Zr2TiS3Se3, tin replacing zirconium (next to 3 S and 3 Se) in a sheet, on 1 of 6 sublattice sites
functional: r2SCAN+rVV10
substitution energy: 4.0 eV

Sc3CuAl2 (101) surface (P4/mmm, no. 123), 12.3 Å slab
functional: r2SCAN meta-GGA
density of states within about 0.2 eV of the Fermi energy: 0.577 states/eV per atom

Ca4AgAu2Bi (R-3m)
functional: DFT (PBEsol)
formation energy per atom: -0.7 eV atom⁻¹

MgVGe (P4/nmm, no. 129)
functional: MACE-MPA-0 (machine-learned potential)
polycrystalline shear modulus in the Voigt-Reuss-Hill approximation: 28.91 GPa
Hill Young's modulus E_H: 76.99 GPa
C11: 93.30 GPa
C12: 79.63 GPa
C13: 46.35 GPa
C33: 156.0 GPa

HfZrTiNi4As2P2 (Pm, no. 6)
functional: HSE06 hybrid DFT
remark: doubtful: it includes the strain energy of another functional's geometry
formation energy per atom: -1.0 eV atom⁻¹

ordered Zr0.75Ti0.25O2 (Immm, no. 71)
functional: DFT (PBEsol)
mean atomic volume: 12 A^3/atom

Ba2OFAt (C2/m, no. 12), neutral vacant barium site (3-fold site), relative to the pure elements, supercell of 30 atoms
functional: HSE06 hybrid DFT
remark: doubtful: it includes the strain energy of another functional's geometry
defect formation energy: 8.3 eV

WAl (P4/nmm), (100) surface, 13.0 Å film
functional: PET-OMAD-S (machine-learned potential)
surface energy: 2.9 J/m^2

Zr4Cu4AlGa3 (P-43m, no. 215)
functional: DFT-LDA
density of states within about 0.4 eV of the Fermi energy: 0.212 states/eV per atom

CaPdIn2, slab model of the (001) surface, thickness ≈ 8 Å, Cd substituted for the outermost In
functional: HSE06 hybrid DFT
density of states within about 0.2 eV of the Fermi energy: 0.382 states/eV per atom

ordered Mg0.5Hg0.5Te (Pmn21, no. 31)
functional: WC
direction-averaged hole mass m_h (harmonic mean): 0.198 m₀

Ag3AlGa2S6 (P31m, no. 157)
functional: r2SCAN meta-GGA
formation energy per atom: -0.6 eV atom⁻¹

In7Te10 (R32, no. 155), sulfur replacing tellurium (site 2 of 5), on 1 of 20 sublattice sites
functional: r2SCAN meta-GGA
unit-cell parameter a: 15.23 angstrom
cell parameter along the c axis: 19.13 angstrom
average distance from the dopant site to its 2 nearest neighbors: 2.431 angstrom
relative change in volume per atom: -1.284 %

SrAg2Zn (11-20) surface (R-3m, no. 166), 6.8 Å slab
functional: HSE06 hybrid DFT
electron work function: 3.5 eV

MoReSn2S8 (P-6m2, no. 187)
functional: r2SCAN-L
remark: doubtful: it includes the strain energy of another functional's geometry
formation energy per atom: -0.4 eV atom⁻¹

WVS4 (P-3m1, no. 164)
functional: PBEsol+DMFT
largest lasting magnetic moment of any d shell in the paramagnetic regime: 0.476 μB
instantaneous d-shell moment (maximum over sites): 1.810 μB

CrMo2Au12 (I4/m)
functional: r2SCAN meta-GGA
formation energy per atom: 0.1 eV atom⁻¹

In2Te5(II), two-dimensional crystal, N = 3 layers
functional: r2SCAN+D3(BJ)
remark: doubtful: the cells may differ in a second way, such as a distortion that only some of them made, so their differences needn't come from the stated change
calculated E_g (direct): 1.292 eV

Ti2Fe (110) surface (I4/mmm, no. 139), 6.3 Å slab
functional: HSE06 hybrid DFT
remark: doubtful: it includes the strain energy of another functional's geometry
surface energy: 2.4 J/m^2

MgSeO3 (Pnma, no. 62), phosphorus replacing oxygen (site 2 of 2), on 1 of 24 sublattice sites
functional: HSE06 hybrid DFT
calculated widest DOS gap near the Fermi level E_F: 1.979 eV
calculated HOMO-LUMO gap: 1.940 eV
total magnetization of the cell: 1 μB
maximum spin magnetic moment on a single atom: 0.343 μB

MgSc2Ir (Fm-3m, no. 225), hafnium replacing scandium, on 1 of 16 sublattice sites
functional: DFT-LDA
remark: doubtful: it includes the strain energy of another functional's geometry
substitution energy: 0.2 eV

ordered La7In0.5Al0.5 (P4/mmm, no. 123), neutral aluminum interstitial, cell size N_atoms = 32
functional: HSE06 hybrid DFT
density of states within about 0.4 eV of the Fermi energy: 1.045 states/eV per atom

SrTa2O6 (P-31m), (11-20) surface, 7.9 Å film
functional: r2SCAN+D3(BJ)-ATM
calculated VBM–CBM gap: 4.7 eV
measured: bulk SrTa2O6 (Pnma): band gap = 4.4 eV (powder, diffuse-reflection absorption spectroscopy)

LaRuGe (100) surface (P4/nmm, no. 129), 8.6 Å slab
functional: DFT (PBEsol)
density of states within about 0.2 eV of the Fermi energy: 0.715 states/eV per atom